Q: What does PBEsol give for cubic NbRu2Al (#225) (+1% uniaxial strain along [111]) (remark: without LO-TO splitting)?
A: The ω_max(Γ) is 309 cm^-1.

Q: What does r2SCAN give for Heusler Co2MnGa (#225) (+2% biaxial strain in the (111) plane) (remark: without LO-TO splitting)?
A: The ω_max(Γ) is 280 cm^-1.
When Co2MnGa (Fm-3m) is measured, the highest zone-centre phonon is 260 cm⁻¹ (film, room-temperature infrared reflectance and transmittance).